DFT results

## orthorhombic CSi₇ (Amm2), neutral carbon vacancy (V_C), periodic cell with 32 atoms
GGA-PBE results
mean outward shift of the defect site's first shell of neighbours: 0.069 Å
largest shift of a host atom: 0.303 Å

## Janus SnSSe (P3m1), sheet, 4 layers
r2SCAN+D3(BJ) results
computed band gap: 0.73 eV
experiment: SnSSe (alloy, P-3m1): band gap = 1.59 eV (nanostructure, diffuse reflectance)